GGA-PBEsol gives Y3Sb2Te in #164 a lowest ω_opt(Γ) (< 0 if imaginary) of 82.92 cm⁻¹.
PET-OMat-S (machine-learned potential) predicts that NbCa3N3 in #63 (remark: without LO-TO splitting) has a highest optical phonon frequency at Γ of 747 cm⁻¹.
N12 predicts that Fe5ZrSc4 in #123 (at 6 GPa) has a theoretical energy band gap of 0.0 eV.
DFT-LDA gives Au3MnTi4 in #123 a D(E) averaged from about 0.2 eV below to about 0.2 eV above EF of 0.935 states/eV per atom and a largest atomic spin magnetic moment of 0.000 Bohr magnetons.
r²SCAN predicts that Fe6IrAl in R-3m (remark: doubtful: two programs disagree under PBEsol) has a D(E) averaged from about 0.2 eV below to about 0.2 eV above EF of 0.529 states/eV per atom.
GGA-PBEsol gives SnSe in Pm-3m an atomic volume of 23 A^3/atom. In experiments on SnSe (Fm-3m), the volume is 27.27 Å³/atom (diffraction).
r²SCAN+D3(BJ) gives TiZrHf2Se8 in #3 (+1.6% biaxial strain in the (100) plane) an energy relative to the unstrained structure of 5.242 meV/atom and a direction-averaged in-plane stress σip (positive for tension) of 2.193 GPa.
r²SCAN+D3(BJ) predicts that Zr3HfSTe7 in #156 (+1.6% biaxial strain in the (0001) plane) has a lattice parameter a of 4.000 Å, a cell parameter along the c axis of 26.37 Å, a density ρ of 6.259 g/cm³, an average nearest-neighbor distance of 2.852 Å, a shortest Hf–neighbor distance in the first coordination shell of 2.884 Å and a longest center-to-vertex distance in the Hf coordination polyhedron of 2.885 Å.
MACE-MPA-0 (machine-learned potential) gives Fe4VTi3 in #123 a ΔEf of -0.3 eV per atom.
GGA-PBEsol predicts that NiLi2Sr in #63 has a ΔEf of 0.1 eV per atom.
DFT-LDA gives V2NbZrGe2 in #99 a theoretical energy band gap of 0.0 eV.
TASK gives CaCsClBr2 in #63 an electron effective mass of 0.86 mₑ.
MACE-MPA-0 (machine-learned potential) gives Nb2La2PbO9 in #139 an atomic volume of 15 A^3/atom.
GGA-PBEsol predicts that Ti2CoAg in I4/mmm has a ΔEf of 0.0 eV per atom.
DFT-LDA gives AgCo in #166 (spins alternating (11-20) planes) (remark: doubtful: it includes the strain energy of another functional's geometry) a total energy with respect to the ferromagnetically initialised solution of 146.9 meV per Co atom.
SCAN gives K2Cs4SbP in #187 a theoretical direct gap Eg,dir of 0.609 eV.